Simulation summary

1. InPO4 (I-4): PBE atomic volume 18.1 Å³ per atom; vs observed: InPO4 (Cmcm): volume 11.75 Å³/atom (diffraction)
2. V3GaN (I4mm): r2SCAN atomic volume 12.2 Å³ per atom